Ba3Ga3Si2TaO14 (P321): theory against experiment

Lattice constant a. Calculations give 8.553 Å with HSE06 hybrid DFT and 8.506 Å with DFT (PBEsol). Measurements give 8.515 Å (298 K, diffraction).

Lattice constant c. Calculations give 5.192 Å with HSE06 hybrid DFT and 5.176 Å with DFT (PBEsol). Experiment gives 5.192 Å (298 K, diffraction).

Volume. Calculations give 14.1 Å³/atom with DFT (PBEsol), 14.26 Å³/atom with r2SCAN meta-GGA, 14.3 Å³/atom with HSE06 hybrid DFT, 14.78 Å³/atom with SevenNet-0 (machine-learned potential) and 13.85 Å³/atom with DFT-LDA. In the lab it is 14.17 Å³/atom (298 K, diffraction).